MS2 gives Al$_3$BP$_3$As (Pmm2) (+0.5% equibiaxial strain in (001)) a calculated direct band gap of 1.210 eV.
optPBE-vdW predicts that Bi$_5$SbO$_8$S (P1) has a volume of 18.8 Å³/atom.
r2SCAN gives RuIr$_3$ (Cmmm) an electron-phonon coupling parameter of 0.465 and an electron mean free path at 300 K of 7.376 nm.
r2SCAN predicts that Mg$_2$ZnN$_2$ (I4/mmm) (pressure: 4 GPa) has a ΔV/V of -3.065 %.
As measured, Mn2AlB2 (Cmmm) has an ordered moment of 0.71 μB (for Mn, 1.6 K, neutron powder diffraction). r2SCAN+rVV10 gives Mn$_2$AlB$_2$ MAB phase (Cmmm) a DOS within ~0.2 eV of E$_F$ of 0.317 states/eV per atom, an electron spin polarization in an energy window around E$_F$ of 65.32 % and a max. atomic spin moment m$_s$ of 0.536 μB.
PBEsol predicts that K$_3$Au$_3$H$_4$F$_2$ (Cm) has a formation energy per atom of -0.76 eV atom⁻¹.
PET-OMat-S (machine-learned potential) predicts that Ag$_2$InSn$_3$ (Fmm2) has a G$_{VRH}$ of 14.84 GPa, an aggregate Young's modulus Y (VRH) of 40.83 GPa, a highest Gamma-point phonon wavenumber of the calculated cell of 144.8 1/cm, an excess enthalpy over a mechanical mixture of I4/mcm AgIn$_2$ and I4/mcm AgSn$_2$ of -11.73 meV atom⁻¹, an isotropic Poisson ratio (VRH) of 0.376 and a longitudinal sound speed in the polycrystalline material of 3.074 km s⁻¹.
HSE06 predicts that HfTiN2S (I4mm) (+0.5% biaxial strain in the (001) plane) has a volume of 18.3 Å³/atom.
RPA@r2SCAN predicts that InTi$_2$C (R3m) has a formation energy per atom of -0.70 eV atom⁻¹.
r2SCAN predicts that V2Pt3Zn (P4/mmm) has a formation energy per atom of -0.62 eV atom⁻¹.
vdW-DF2 predicts that Ta$_2$Pt$_3$ (Fmmm) has a calculated band gap of 0.00 eV.
r2SCAN gives ZrTi$_4$NbN$_6$ (P3m1) a unit cell dimension a of 3.050 angstrom, a c of 15.06 angstrom, a crystal density of 6.289 g/cm3 and an average nearest-neighbor distance ⟨d$_{NN}$⟩ of 2.143 angstrom.